Computed values

orthorhombic LAO [Cmcm]
functional: r2SCAN shifted to the HSE06 gap
static index of refraction (electronic only): 1.79
high-frequency dielectric constant ε_∞: 3.19
real refractive index (589 nm): 1.81
Δn(λ → ∞): 0.009
Δn at 589 nm: 0.010
Abbe coefficient: 49
measured: LaAlO3 (R-3c): refractive index 2 (at 1240 nm, spectroscopic ellipsometry); LaAlO3 (phase not stated): electronic permittivity 4

monoclinic bismuth gallium telluride BiGaTe3 [P21/m]
functional: r2SCAN+rVV10 shifted to the HSE06 gap
static index of refraction (electronic only): 3.52
high-frequency dielectric constant ε_∞: 12.4
real refractive index (589 nm): 4.32
Δn(λ → ∞): 0.593
Δn at 589 nm: 0.588
optical absorption edge at 1 μm⁻¹ (direct transitions only): 1.13 eV

rhombohedral lithium plutonium fluoride LiPuF6 [R-3]
functional: r2SCAN shifted to the HSE06 gap
static index of refraction (electronic only): 1.59
high-frequency dielectric constant ε_∞: 2.54
real refractive index (589 nm): 1.61
Δn(λ → ∞): 0.002
Δn at 589 nm: 0.002
Abbe coefficient: 43

double perovskite barium indium niobate
functional: r2SCAN shifted to the HSE06 gap
static index of refraction (electronic only): 2.07
high-frequency dielectric constant ε_∞: 4.28
real refractive index (589 nm): 2.11
Abbe coefficient: 33
optical absorption edge at 1 μm⁻¹ (direct transitions only): 5.26 eV
calculated onset energy in excess of the band gap E_g: 0.14 eV

monoclinic KBBr3 [P21/c]
functional: r2SCAN+rVV10 shifted to the HSE06 gap
static index of refraction (electronic only): 1.80
high-frequency dielectric constant ε_∞: 3.26
real refractive index (589 nm): 1.84
Δn(λ → ∞): 0.066
Δn at 589 nm: 0.072
Abbe coefficient: 37

C14H12O8Zn2 [I41/a]
functional: r2SCAN+rVV10 shifted to the HSE06 gap
static index of refraction (electronic only): 1.66
high-frequency dielectric constant ε_∞: 2.75
real refractive index (589 nm): 1.68
Δn(λ → ∞): 0.034
Δn at 589 nm: 0.036
Abbe coefficient: 57

triclinic copper(II) tungstate
functional: r2SCAN shifted to the HSE06 gap
static index of refraction (electronic only): 2.25
high-frequency dielectric constant ε_∞: 5.05
real refractive index (589 nm): 2.33
Δn(λ → ∞): 0.282
Δn at 589 nm: 0.339
Abbe coefficient: 20
measured: electronic permittivity 4.5 (along c, fit to index dispersion from interference fringes)

cubic Na3PS3 [P213]
functional: r2SCAN shifted to the HSE06 gap
static index of refraction (electronic only): 2.06
high-frequency dielectric constant ε_∞: 4.24
real refractive index (589 nm): 2.15
Abbe coefficient: 15
optical absorption edge at 1 μm⁻¹ (direct transitions only): 3.59 eV
calculated onset energy in excess of the band gap E_g: 0.15 eV

trigonal rubidium lithium rhodium bromide Rb2LiRhBr6 [P-3m1]
functional: r2SCAN+rVV10 shifted to the HSE06 gap
static index of refraction (electronic only): 1.95
high-frequency dielectric constant ε_∞: 3.81
real refractive index (589 nm): 2.04
Δn(λ → ∞): 0.020
Δn at 589 nm: 0.032
Abbe coefficient: 13

triclinic RbSiSe3 [P-1]
functional: r2SCAN+rVV10 shifted to the HSE06 gap
static index of refraction (electronic only): 2.38
high-frequency dielectric constant ε_∞: 5.66
real refractive index (589 nm): 2.65
Δn(λ → ∞): 0.541
Δn at 589 nm: 0.931
optical absorption edge at 1 μm⁻¹ (direct transitions only): 2.55 eV

monoclinic potassium strontium copper bromide KSrCuBr4 [P21/m]
functional: r2SCAN+rVV10 shifted to the HSE06 gap
static index of refraction (electronic only): 1.80
high-frequency dielectric constant ε_∞: 3.26
real refractive index (589 nm): 1.84
Δn(λ → ∞): 0.035
Δn at 589 nm: 0.038
Abbe coefficient: 33

tetragonal ZnSrAsF [P4/nmm]
functional: r2SCAN shifted to the HSE06 gap
static index of refraction (electronic only): 2.66
high-frequency dielectric constant ε_∞: 7.09
real refractive index (589 nm): 2.93
Δn(λ → ∞): 0.248
Δn at 589 nm: 0.386
optical absorption edge at 1 μm⁻¹ (direct transitions only): 2.74 eV

monoclinic potassium hexachlororuthenate(IV) [C2/m]
functional: r2SCAN+rVV10 shifted to the HSE06 gap
static index of refraction (electronic only): 1.98
high-frequency dielectric constant ε_∞: 3.90
real refractive index (589 nm): 2.09
Δn(λ → ∞): 0.103
Δn at 589 nm: 0.169
optical absorption edge at 1 μm⁻¹ (direct transitions only): 2.95 eV

monoclinic C13H6O4S5 [Cm]
functional: r2SCAN+rVV10 shifted to the HSE06 gap
static index of refraction (electronic only): 2.05
high-frequency dielectric constant ε_∞: 4.21
real refractive index (589 nm): 2.21
Δn(λ → ∞): 0.594
Δn at 589 nm: 0.758
Abbe coefficient: 5.8

cubic cesium rubidium chromium chloride Cs2RbCrCl6 [Fm-3m]
functional: r2SCAN+U+rVV10 shifted to the HSE06 gap
static index of refraction (electronic only): 1.70
high-frequency dielectric constant ε_∞: 2.89
real refractive index (589 nm): 1.73
Abbe coefficient: 33
optical absorption edge at 1 μm⁻¹ (direct transitions only): 4.53 eV
calculated onset energy in excess of the band gap E_g: 0.13 eV

monoclinic CdCu2SiTeS3 [Cm]
functional: r2SCAN shifted to the HSE06 gap
static index of refraction (electronic only): 2.67
high-frequency dielectric constant ε_∞: 7.11
real refractive index (589 nm): 2.94
Δn(λ → ∞): 0.104
Δn at 589 nm: 0.179
optical absorption edge at 1 μm⁻¹ (direct transitions only): 1.92 eV

tetragonal SrCoCmO4 [I4mm]
functional: r2SCAN+U shifted to the HSE06 gap
static index of refraction (electronic only): 2.26
high-frequency dielectric constant ε_∞: 5.11
real refractive index (589 nm): 2.37
Δn(λ → ∞): 0.040
Δn at 589 nm: 0.021
optical absorption edge at 1 μm⁻¹ (direct transitions only): 3.02 eV

orthorhombic indium(III) sulfide [Cmc21]
functional: r2SCAN+rVV10 shifted to the HSE06 gap
static index of refraction (electronic only): 2.51
high-frequency dielectric constant ε_∞: 6.29
real refractive index (589 nm): 2.70
Δn(λ → ∞): 0.128
Δn at 589 nm: 0.104
optical absorption edge at 1 μm⁻¹ (direct transitions only): 2.43 eV
measured: In2S3 (I41/amd): electronic permittivity 6.5; In2S3 (γ, P-3m1): refractive index 3.06 (300 K, As-doped)

KMnAlH6 [P-6m2]
functional: r2SCAN shifted to the HSE06 gap
static index of refraction (electronic only): 2.04
high-frequency dielectric constant ε_∞: 4.17
real refractive index (589 nm): 2.21
Δn(λ → ∞): 0.343
Δn at 589 nm: 0.549
optical absorption edge at 1 μm⁻¹ (direct transitions only): 2.55 eV

CaLaCoO4 [I4mm]
functional: r2SCAN+U shifted to the HSE06 gap
static index of refraction (electronic only): 2.20
high-frequency dielectric constant ε_∞: 4.85
real refractive index (589 nm): 2.30
Δn(λ → ∞): 0.075
Δn at 589 nm: 0.063
Abbe coefficient: 14

LaPuNIBr2 [C2/m]
functional: r2SCAN+rVV10 shifted to the HSE06 gap
static index of refraction (electronic only): 2.16
high-frequency dielectric constant ε_∞: 4.69
real refractive index (589 nm): 2.28
Δn(λ → ∞): 0.031
Δn at 589 nm: 0.104
optical absorption edge at 1 μm⁻¹ (direct transitions only): 2.42 eV

tetragonal calcium magnesium boride CaMgB12 [P4/mmm]
functional: r2SCAN shifted to the HSE06 gap
static index of refraction (electronic only): 2.81
high-frequency dielectric constant ε_∞: 7.89
real refractive index (589 nm): 3.06
Δn(λ → ∞): 0.001
Δn at 589 nm: 0.000
optical absorption edge at 1 μm⁻¹ (direct transitions only): 2.53 eV

triclinic antimony triazide [P-1]
functional: r2SCAN+rVV10 shifted to the HSE06 gap
static index of refraction (electronic only): 2.15
high-frequency dielectric constant ε_∞: 4.61
real refractive index (589 nm): 2.25
Δn(λ → ∞): 0.366
Δn at 589 nm: 0.400
Abbe coefficient: 15

rhombohedral cobalt titanium fluoride CoTiF6 [R-3]
functional: r2SCAN+U shifted to the HSE06 gap
static index of refraction (electronic only): 1.61
high-frequency dielectric constant ε_∞: 2.60
real refractive index (589 nm): 1.64
Δn(λ → ∞): 0.004
Δn at 589 nm: 0.005
Abbe coefficient: 27